[PBEsol (partly with r2SCAN force constants) + T-matrix and Boltzmann transport] corundum (Al2O3), substitutional Ag on the Al site, defect charge -2, Ag in a relaxed off-site position, scattering by free carriers excluded, 1e20 defects per cm³, mean over crystal directions (remark: the same calculation in r2SCAN missed its lab check on dopants that give free carriers; the defect's scattering is probably a little low; may not be converged in the phonon mesh): lattice thermal conductivity at 200 K = 36.5 W/(m K), lattice thermal conductivity at 400 K = 18.5 W/(m K), lattice thermal conductivity at 600 K = 13.0 W/(m K)
[HSE06 (partly with r2SCAN force constants) + T-matrix and Boltzmann transport] rutile SnO2 [P4_2/mnm], substitutional Al on the Sn site, direction-averaged, q = -1, n_def = 1e20 cm⁻³, carrier-phonon scattering not included (remark: the same calculation in r2SCAN missed its lab check on dopants that give free carriers; the defect's scattering is probably a little low): lattice thermal conductivity at 200 K = 60.8 W/(m K), lattice thermal conductivity at 400 K = 29.1 W/(m K), lattice thermal conductivity at 600 K = 19.2 W/(m K)
[HSE06 (partly with r2SCAN force constants) + T-matrix and Boltzmann transport] AlN, substitutional As on the Al site, defect charge -2, As in a relaxed off-site position, scattering by free carriers excluded, 1e20 defects per cm³, mean over crystal directions (remark: the same calculation in r2SCAN missed its lab check on dopants that give free carriers; the defect's scattering is probably a little low; from a small supercell, whose images affect the defect strongly): lattice thermal conductivity at 200 K = 123 W/(m K), lattice thermal conductivity at 400 K = 76.8 W/(m K), lattice thermal conductivity at 600 K = 59.0 W/(m K)
[PBEsol (partly with r2SCAN force constants) + T-matrix and Boltzmann transport] diamond (C), Gd on a lattice site, -1 charge state, 1 × 10²⁰ defects per cm³, excluding phonon scattering by free carriers (remark: the same calculation in r2SCAN missed its lab check on dopants that give free carriers; from a small supercell, whose images affect the defect strongly): lattice thermal conductivity at 200 K = 348 W/(m K), lattice thermal conductivity at 400 K = 359 W/(m K), lattice thermal conductivity at 600 K = 340 W/(m K)
[HSE06 (partly with r2SCAN force constants) + T-matrix and Boltzmann transport] ZnInGaO4 [R3m], F on O's site, ordered model, (1 Ga + 3 Zn)-coordinated O site, charge +1, no free-carrier scattering, 1e20 defects/cm³, averaged over directions (remark: the same calculation in r2SCAN missed its lab check on dopants that give free carriers; the defect's scattering is probably a little low; the real, disordered material conducts heat much less well): lattice thermal conductivity at 200 K = 36.1 W/(m K), lattice thermal conductivity at 400 K = 15.9 W/(m K), lattice thermal conductivity at 600 K = 10.3 W/(m K)
[PBEsol (partly with r2SCAN force constants) + T-matrix and Boltzmann transport] ZnO, V_O, charge state 0, defect concentration 1×10²⁰ cm⁻³, orientational average (remark: the same calculation in r2SCAN missed its lab check; a lower structure may have been missed; this charge state may not be the stable one): lattice thermal conductivity at 200 K = 49.2 W/(m K), lattice thermal conductivity at 400 K = 24.1 W/(m K), lattice thermal conductivity at 600 K = 15.4 W/(m K)
[HSE06 (partly with r2SCAN force constants) + T-matrix and Boltzmann transport] zinc-blende BN, substitutional Ta on the B site, +2 charge state, 1 × 10²⁰ defects per cm³, excluding phonon scattering by free carriers (remark: the same calculation in r2SCAN missed its lab check on dopants that give free carriers; the defect's scattering is probably a little low; from a small supercell, whose images affect the defect strongly): lattice thermal conductivity at 200 K = 268 W/(m K), lattice thermal conductivity at 400 K = 255 W/(m K), lattice thermal conductivity at 600 K = 236 W/(m K)
[r2SCAN + T-matrix and Boltzmann transport] zinc-blende GeSi [F-43m], Bi on Si's site, ordered model, charge +1, no free-carrier scattering, 1e20 defects/cm³ (remark: this method missed its lab check on dopants that give free carriers; the real, disordered material conducts heat much less well): lattice thermal conductivity at 200 K = 50.2 W/(m K), lattice thermal conductivity at 400 K = 32.5 W/(m K), lattice thermal conductivity at 600 K = 25.2 W/(m K)
[PBEsol (partly with r2SCAN force constants) + T-matrix and Boltzmann transport] 4H-SiC, substitutional Er on the C site, polytype 4H, C k-site, q = +2, 1 unpaired e⁻, Er relaxed off-site, carrier scattering excluded, N_def = 1E20/cm³, directional avg. (remark: the same calculation in r2SCAN missed its lab check on dopants that give free carriers; the defect's scattering is probably a little low; leaves out scattering by the defect's spin or reorientation; from a small supercell, whose images affect the defect strongly): lattice thermal conductivity at 200 K = 103 W/(m K), lattice thermal conductivity at 400 K = 65.8 W/(m K), lattice thermal conductivity at 600 K = 52.2 W/(m K)
[HSE06 (partly with r2SCAN force constants) + T-matrix and Boltzmann transport] GaAs, H interstitial, +1 charge state, 1 × 10²⁰ defects per cm³, excluding phonon scattering by free carriers (remark: the same calculation in r2SCAN missed its lab check on dopants that give free carriers; the defect's scattering is probably a little low; from a small supercell, whose images affect the defect strongly; rough, as an atom is too loosely held to be harmonic): lattice thermal conductivity at 200 K = 39.2 W/(m K), lattice thermal conductivity at 400 K = 22.0 W/(m K), lattice thermal conductivity at 600 K = 15.3 W/(m K)
[r2SCAN + T-matrix and Boltzmann transport] bixbyite In2O3 [Ia-3], substitutional P on the In site, indium site of C2 point symmetry, charge q = +2, scattering from mobile carriers omitted, [defect] = 1 × 10²⁶ m⁻³ (remark: this method missed its lab check on dopants that give free carriers; the defect's scattering is probably a little low): lattice thermal conductivity at 200 K = 11.8 W/(m K), lattice thermal conductivity at 400 K = 6.70 W/(m K), lattice thermal conductivity at 600 K = 4.94 W/(m K)
[r2SCAN + T-matrix and Boltzmann transport] diamond cubic Si [Fd-3m], O on Si's site, neutral, O relaxed off the site, like an interstitial beside a vacancy, 1e20 defects/cm³ (remark: this method missed its lab check): lattice thermal conductivity at 200 K = 69.0 W/(m K), lattice thermal conductivity at 400 K = 42.6 W/(m K), lattice thermal conductivity at 600 K = 32.3 W/(m K)
[HSE06 (partly with r2SCAN force constants) + T-matrix and Boltzmann transport] GaN, substitutional B on the Ga site, charge state 0, defect concentration 1×10²⁰ cm⁻³, orientational average (remark: the same calculation in r2SCAN missed its lab check; from a small supercell, whose images affect the defect strongly): lattice thermal conductivity at 200 K = 248 W/(m K), lattice thermal conductivity at 400 K = 117 W/(m K), lattice thermal conductivity at 600 K = 78.9 W/(m K)
[HSE06 (partly with r2SCAN force constants) + T-matrix and Boltzmann transport] Ge, Cu interstitial, +1 charge state, 1 × 10²⁰ defects per cm³, excluding phonon scattering by free carriers (remark: the same calculation in r2SCAN missed its lab check on dopants that give free carriers; rough, as an atom is too loosely held to be harmonic; rough, as it relaxed to another structure than r2SCAN's; that move may be an artifact of one k-point): lattice thermal conductivity at 200 K = 53.7 W/(m K), lattice thermal conductivity at 400 K = 30.0 W/(m K), lattice thermal conductivity at 600 K = 21.1 W/(m K)
[PBEsol (partly with r2SCAN force constants) + T-matrix and Boltzmann transport] zinc-blende BP [F-43m], Hf on B's site, charge +1, Hf relaxed off the site, no free-carrier scattering, 1e20 defects/cm³ (remark: the same calculation in r2SCAN missed its lab check on dopants that give free carriers; from a small supercell, whose images affect the defect strongly): lattice thermal conductivity at 200 K = 132 W/(m K), lattice thermal conductivity at 400 K = 80.5 W/(m K), lattice thermal conductivity at 600 K = 63.3 W/(m K)
[r2SCAN + Boltzmann transport (3- and 4-phonon and isotope scattering)] InP (remark: only informally compared with measurements): lattice thermal conductivity at 200 K = 115 W/(m K), lattice thermal conductivity at 300 K = 64.2 W/(m K), lattice thermal conductivity at 400 K = 42.2 W/(m K), lattice thermal conductivity at 600 K = 23.3 W/(m K) [lab value: thermal conductivity 68 W/(m K) (300 K, handbook value)]